First-principles data

Within DFT (PBEsol), rhombohedral La4ZrSi2O12 in #148 (-0.8% equibiaxial strain in (0001)) is found to have a volume of 12 Å³ per atom.
Within EAM (force field), CsCl-type NiTi is found to have a volume of 14 Å³ per atom. In the lab, NiTi (P21/m) shows a volume of 13.73 Å³/atom (diffraction).
Within DFT (PBE), dolomite-type SrB2SnO6 in #148 (+3% equibiaxial strain in (0001)) is found to have a volume of 13 Å³ per atom. In the lab, unstrained SrB2SnO6 (R-3) shows a volume of 11.82 Å³/atom (diffraction).
Within SevenNet-l3i5 (machine-learned potential), rhombohedral AgInAsI in #160 is found to have a volume of 33 Å³ per atom.
orthorhombic ordered W0.5Mo0.5Se2 in #59 (uniaxial strain ∥ [001]: -3%) was studied in PET-OMAD-S+D3(BJ) (machine-learned potential), where its volume equals 18 Å³ per atom.
Within DFT-LDA, alpha-tungsten trioxide in #129 (-1% equibiaxial strain in (001)) is found to have a volume of 13 Å³ per atom. When unstrained WO3 (P4/nmm) is measured, the volume is 13.83 Å³/atom (diffraction).
AuCu3Sn4 in C2 was studied in PET-MAD-S 1.6 (machine-learned potential), where its volume equals 20 Å³ per atom.
half-Heusler ScAuSn in #216 (uniaxial strain ∥ [001]: +3%) was studied in DFT (PBE), where its volume equals 23 Å³ per atom. Experimentally, unstrained ScAuSn (F-43m) has a volume of 22.04 Å³/atom (diffraction).
rhombohedral PbZnSiS4 in #160 was studied in PBE+D3(BJ), where its volume equals 22 Å³ per atom.
Within MEAM (force field), Fe5Ni in C2/m (+2.4% uniaxial strain along [010]) is found to have a volume of 12 Å³ per atom.
Within revPBE, tetragonal ordered Ta0.5Nb0.5Te4 in #89 is found to have a volume of 31 Å³ per atom.
trigonal MgCdZn2S4 in #156 (10% unlike-species pairs, P3m1 ordering) was studied in DFT (PBEsol), where its volume equals 21 Å³ per atom.
cubic carbon in #227 (+0.5% equibiaxial strain in (111)) was studied in DFT (PBEsol), where its volume equals 6 Å³ per atom. Experiment gives unstrained C (Fd-3m) a volume of 5.67 Å³/atom (diffraction).
Within DFT (PBEsol), cubic ordered Mo0.25W0.75 in #225 is found to have a volume of 16 Å³ per atom.
Within DFT (PBEsol), SiSe2 in P42/mnm is found to have a volume of 21 Å³ per atom. Experiment gives SiSe2 (Ibam) a volume of 28.25 Å³/atom (diffraction).
Within DFT (PBEsol), orthorhombic Ta2Nb2VN5 in #44 (at 6 GPa) is found to have a volume of 10 Å³ per atom.
orthorhombic AlB5P6 in #38 was studied in PBE+D3(BJ), where its volume equals 16 Å³ per atom.
Within DFT (PBEsol), B3 beryllium selenide is found to have a volume of 17 Å³ per atom.
Within DFT (PBE), 18R-ZnS in R3m is found to have a volume of 20 Å³ per atom. As measured, ZnS (4-layer polytype, P63mc) has a volume of 19.81 Å³/atom (diffraction).
Within GFN1-xTB (tight binding), monoclinic In2GaAlN4 in #8 is found to have a volume of 15 Å³ per atom.
monoclinic Zn2ZrTiO6 in #12 was studied in RPBE+U, where its volume equals 13 Å³ per atom.
Within SevenNet-0 (machine-learned potential), alpha-lead fluoride is found to have a volume of 17 Å³ per atom. As measured, PbF2 (Pnma) has a volume of 15.91 Å³/atom (diffraction).
Within PBEsol+D3(BJ), monoclinic Na4SnO3 in #9 (-2.4% equibiaxial strain in (100)) is found to have a volume of 15 Å³ per atom.
cubic perovskite AlBiO3 in Pm-3m (at 5 GPa) was studied in DFT (PBE), where its volume equals 11 Å³ per atom.
Within r2SCAN meta-GGA, δ-molybdenum mononitride in #186 is found to have a volume of 10 Å³ per atom. When MoN (P63mc) is measured, the volume is 10.01 Å³/atom (diffraction).
Within DFT (PBE), CsAlOS in Pmm2 is found to have a volume of 23 Å³ per atom.
Within DFT (PBE), rhombohedral Zr2FeCo3 in #166 is found to have a volume of 14 Å³ per atom.
orthorhombic Hf2ZrNbO8 in #38 was studied in PET-OMat-S (machine-learned potential), where its volume equals 11 Å³ per atom.
orthorhombic AgCuHgI4 in #16 (+2.4% equibiaxial strain in (100)) was studied in DFT (PBE), where its volume equals 38 Å³ per atom.
CsRbPt3S4 in Cmcm was studied in DFT (PBEsol), where its volume equals 26 Å³ per atom.
Within PET-OMat-S (machine-learned potential), monoclinic CdZnW2O8 in #3 (+1.5% equibiaxial strain in (100)) is found to have a volume of 13 Å³ per atom.
Within PET-MAD-S 1.6 (machine-learned potential), pre-perovskite lead titanate in #87 is found to have a volume of 15 Å³ per atom. In the lab, it shows a volume of 14.65 Å³/atom (293 K, diffraction).